Calculated properties

| compound | symmetry | case | theory | mean atomic volume [Å3/atom] | experimental value |
|---|---|---|---|---|---|
| K2NiF4-type Ba2ZrO4 | - | -1% uniaxial strain along [100] | rigid-ion Morse (force field) | 16.9 | unstrained Ba2ZrO4 (I4/mmm): volume = 17.16 Å³/atom (diffraction) |
| W5Mo | P-3m1 | - | HSEsol+SOC | 15.5 | - |